DFT results

When AlB2-type niobium diboride in P6/mmm is calculated with GGA-PBE (remark: without LO-TO splitting), the top optical phonon is 787 cm⁻¹. We ran SevenNet-0 (machine-learned potential) on AlRu₂Nb in P4/mmm and found that its lowest optical phonon at the zone centre (negative if imaginary) is 90.62 cm⁻¹. When ordered Ba₀.₅Sr₁.₅NBr in Pm is calculated with GGA-PBEsol, the shear modulus (Hill average) is 26.02 GPa, the Young's modulus (Hill average) is 66.10 GPa, the highest zone-centre vibration of the computed cell is 389.1 cm⁻¹, the energy of mixing from Sr2NBr and Ba2NBr in the R-3m structure is 9.401 meV/atom, the Poisson's ratio (Hill average) is 0.270 and the longitudinal speed of sound in a polycrystal is 4.113 km/s. We ran rSCAN on NiAs-type titanium monoarsenide and found that its density of states within about 0.2 eV of the Fermi level is 0.752 states/eV per atom and its mean Fermi velocity is 3.214 10⁵ m/s. When rocksalt calcium monotelluride in Fm3̄m is calculated with HSE06@PBE, the calculated band gap is 2.32 eV. When it is measured, the optical gap is 4.1 eV. When elemental potassium in Fm3̄m is calculated with GGA-PBEsol, the density of states within about 0.2 eV of the Fermi level is 0.756 states/eV per atom, the mean Fermi velocity is 8.097 10⁵ m/s, the shear modulus (Hill average) is 1.29 GPa, the Young's modulus (Hill average) is 3.48 GPa, the elastic constant C11 is 4.21 GPa and the elastic constant C12 is 3.45 GPa. In the lab, K (bcc, Im-3m) shows a shear modulus of 1.3 GPa and a Young's modulus of 3.6 GPa. We ran GGA-PBEsol on tetragonal barium dioxide (+3% shear strain between [110] and [001]) and found that its energy relative to the unstrained cell is 1.324 meV/atom and its shear stress is 0.875 GPa. When AlHfC2 in P-6m2 is calculated with GGA-PBE, the density of states within about 0.2 eV of the Fermi level is 0.649 states/eV per atom and the mean Fermi velocity is 3.891 10⁵ m/s. When zincblende Sn₀.₅Ge₀.₅ (-1.6% biaxial strain in the (001) plane) is calculated with r2SCAN meta-GGA, the density is 5.630 g/cm³, the mean distance to the nearest neighbour is 2.637 Å, the shortest distance from Sn to its first shell of neighbours is 2.637 Å, the longest distance from Sn to its first shell of neighbours is 2.637 Å and the strain normal to the (001) plane is 1.344 %. When sphalerite zinc monoselenide is calculated with GGA-PBE, the mean electron mass is 0.09 electron masses. In experiments on ZnSe (F-43m), the electron mass is 0.14 m_e (298 K). We ran GGA-PBE on gamma titanium monoaluminide and found that its resistivity times mean free path, ρλ (in the basal plane) is 8.128 10⁻¹⁶ Ω m² and its resistivity times mean free path, ρλ (along c) is 10.50 10⁻¹⁶ Ω m². When ordered Sn₀.₅Ge₀.₂₅Si₀.₂₅ in P4̄m2 (+3.6% biaxial strain in the (001) plane) is calculated with DFT-LDA, the volume is 27.6 Å³ per atom. When D022 titanium trialuminide (at 3 GPa) is calculated with GGA-PBEsol (remark: without LO-TO splitting), the top optical phonon is 363 cm⁻¹. We ran GGA-PBEsol on InBPSb in R3m (-1.5% biaxial strain in the (0001) plane) and found that its lattice constant a is 3.841 Å, its lattice constant c is 19.69 Å, its density is 5.513 g/cm³, its mean distance to the nearest neighbour is 2.175 Å, its shortest distance from P to its first shell of neighbours is 1.948 Å and its longest distance from P to its first shell of neighbours is 1.948 Å. When LaRhGe3 in I4mm is calculated with GGA-PBEsol, the resistivity at 300 K is 23.8 μΩ cm. When T2-MgAl2C2 in P-3m1 is calculated with SevenNet-l3i5 (machine-learned potential), the energy of formation is -0.13 eV per atom. We ran r2SCAN meta-GGA on B2 AuZn in Pm3̄m and found that its volume is 15.6 Å³ per atom. In the lab, it shows a volume of 15.48 Å³/atom (diffraction). We ran RPBE on layered LiCoO2 in R-3m (-0.75% biaxial strain in the (0001) plane) and found that its volume is 8.4 Å³ per atom. Experiment gives unstrained LiCoO2 (R-3m) a volume of 8.04 Å³/atom (298 K, diffraction). When InBP2 in P3m1 is calculated with GGA-PBEsol, the density is 4.398 g/cm³, the mean distance to the nearest neighbour is 2.123 Å, the lattice constant a is 3.600 Å, the lattice constant c is 6.311 Å and the mean distance from the B site to its 4 nearest neighbours is 2.108 Å. When MgO in Fm-3m (at 3 GPa) is calculated with PET-OMAD-S (machine-learned potential), the volume is 9.2 Å³ per atom. Measurements on MgO (Fm-3m) at ambient pressure find a volume of 9.44 Å³/atom (diffraction). We ran Stillinger-Weber (force field) on HgZn₂SeTe₂ in I4̄m2 and found that its bulk modulus is 56 GPa. We ran GGA-PBEsol on RuCu in P-6m2 and found that its resistivity at 300 K is 14.3 μΩ cm. When wurtzite boron monophosphide is calculated with GGA-PBEsol, the calculated band gap is 0.83 eV. Experiment gives BP (F-43m) a band gap of 2.1 eV. When rock-salt LaTe in Fm-3m (-1.5% biaxial strain in the (111) plane) is calculated with GGA-PBEsol, the volume is 32.4 Å³ per atom. As measured, unstrained LaTe (Fm-3m) has a volume of 33.32 Å³/atom (diffraction). We ran WC on ordered In₀.₅Al₀.₅P in P3m1 and found that its calculated smallest direct gap is 1.519 eV. As measured, In0.5Al0.5P (alloy, F-43m) has a smallest direct gap of 2.69 eV (film, 5 K). When graphite (carbon) in P6₃/mmc (-0.5% biaxial strain in the (0001) plane) is calculated with GFN1-xTB (tight binding), the energy relative to the unstrained cell is 2.033 meV/atom and the mean in-plane stress, positive in tension is -7.719 GPa. We ran PET-OMAD-S (machine-learned potential) on wurtzite AlN in P63mc (at 1.5 GPa) and found that its mean lattice thermal conductivity at 300 K is 312.9 W/(m K), its lattice thermal conductivity across the c axis at 300 K is 325.9 W/(m K), its lattice thermal conductivity along the c axis at 300 K is 286.8 W/(m K) and its mean lattice thermal conductivity at 300 K with a single isotope of each element is 313.3 W/(m K). Experimentally, AlN (2H, P63mc) at ambient pressure has a thermal conductivity of 2.85 W/(cm K). Experimentally, AlN (P63mc) at ambient pressure has a thermal conductivity of 170 W/(m K) (packaging ceramic) and a thermal conductivity of 170 W/(m K) (packaging material). We ran GGA-PBEsol on CsK3Br4 in Pm-3m and found that its static permittivity is 6.7. When rocksalt barium monoselenide in Fm3̄m (at 3 GPa) is calculated with GGA-PBEsol (remark: doubtful), the mean linear thermal expansion coefficient at 300 K is 9.619 10⁻⁶/K. When rocksalt lanthanum monosulphide in Fm3̄m (+2% biaxial strain in the (001) plane) is calculated with GGA-PBEsol, the resistivity from phonons at 300 K (in the basal plane) is 16.94 μΩ cm, the resistivity from phonons at 300 K (along c) is 14.29 μΩ cm, the electron-phonon coupling constant λ is 0.382 and the electrons' mean free path at 300 K is 7.464 nm. Measurements on unstrained LaS (NaCl type, Fm-3m) find a resistivity of 30 μΩ cm. When B1 lithium chloride is calculated with GGA-PBE, the bulk modulus is 32 GPa. When it is measured, the bulk modulus is 29.8 GPa (rocksalt, 293 K). When rock-salt ScAs in Fm-3m (-2.4% biaxial strain in the (001) plane) is calculated with GGA-PBEsol, the volume is 19.0 Å³ per atom. When unstrained ScAs (Fm-3m) is measured, the volume is 20.39 Å³/atom (diffraction).